{"formula": "HfZr2N3(10-10) surface", "sg": "P-3m1", "case": "11.1 Å film", "xc": "rev-vdW-DF2", "remark": "doubtful: it includes the strain energy of another functional's geometry", "surface energy [J/m2]": 2.87}
{"formula": "ordered Sc0.5In0.5N(110) surface", "sg": "P4/mmm", "case": "6.8 Å film", "xc": "SevenNet-0 (machine-learned potential)", "surface energy [J/m2]": 0.85}
{"formula": "MgZn7O8", "sg": "Amm2", "case": "neutral Zn vacancy (site 2 of 4), 32-atom cell", "xc": "DFT-PBEsol", "remark": "doubtful: the moment doesn't fit the electron count, so bands are partly filled on this k-mesh", "net spin moment of the cell [μB]": 1.895, "largest spin moment on one atom [μB]": 0.281}
{"formula": "FeCoNi2", "sg": "P4mm", "xc": "PET-OMat-S (machine-learned potential)", "lowest optical phonon at the zone centre (negative if imaginary) [cm⁻¹]": 123.7}
{"formula": "MoSeTe", "sg": "P3m1", "case": "sheet, 1 layer", "xc": "rev-vdW-DF2", "calculated smallest direct gap [eV]": 1.329}
{"formula": "RbInBr4", "sg": "P21/c", "case": "(010) surface, 3.6 Å film", "xc": "HSE06@PBE", "electron affinity [eV]": 3.62}
{"formula": "Se", "sg": "P3_121", "case": "neutral interstitial O, 27-atom cell", "xc": "PBE+D3(BJ)", "largest shift of a host atom [Å]": 0.476}
{"formula": "zinc-blende InSb", "sg": "F-43m", "xc": "DFT-r2SCAN", "volume [Å³/atom]": 35.3, "measured": "volume 33.85 Å³/atom (diffraction)"}
{"formula": "ordered Al0.25In0.75Sb", "sg": "P-43m", "xc": "MS2", "energy of mixing from InSb and AlSb in the F-43m structure [meV/atom]": 6.315}
{"formula": "cuprite (Cu2O)", "case": "(111) facet, 7.5 Å film", "xc": "DFT-PBE", "electron affinity [eV]": 4.28, "measured": "Cu2O (cuprite, Pn-3m): electron affinity 3.2 eV"}
{"formula": "WMoSe2Te2", "sg": "P3m1", "case": "Cr substituting for W, 1 in 4", "xc": "rev-vdW-DF2", "remark": "doubtful", "lattice constant a [Å]": 3.412, "lattice constant c [Å]": 13.48, "mean distance from the doped site to its 6 nearest neighbours [Å]": 2.570, "change in volume per atom [%]": -0.760}
{"formula": "FeSb2", "sg": "Pnnm", "xc": "DFT-PBEsol", "lattice constant a [Å]": 5.774, "lattice constant b [Å]": 6.428, "lattice constant c [Å]": 3.119, "density [g/cm³]": 8.588, "mean distance to the nearest neighbour [Å]": 2.525, "shortest distance between two atoms [Å]": 2.525, "measured": "a = 5.825, b = 6.531, c = 3.195 Å (marcasite, X-ray diffraction, on the paper's own axes), density 8.16 g/cm³ (loellingite, 298 K)"}
{"formula": "3R-LaCuO2", "xc": "DFT-HSE06", "calculated widest gap near the Fermi level [eV]": 3.931, "calculated gap between filled and empty levels [eV]": 3.931}
{"formula": "In7As4Sb3", "sg": "P1", "case": "substitutional Ge on the Sb site (site 1 of 2), 1 in 6", "xc": "DFT-PBEsol", "calculated gap between filled and empty levels [eV]": 0.000}
{"formula": "In4BAs2Sb3", "sg": "Cm", "xc": "PW91", "density of states within about 0.4 eV of the Fermi level [states/eV per atom]": 0.095}
{"formula": "SrSi6", "sg": "Cmcm", "xc": "PW91", "formation energy [eV/atom]": -0.11}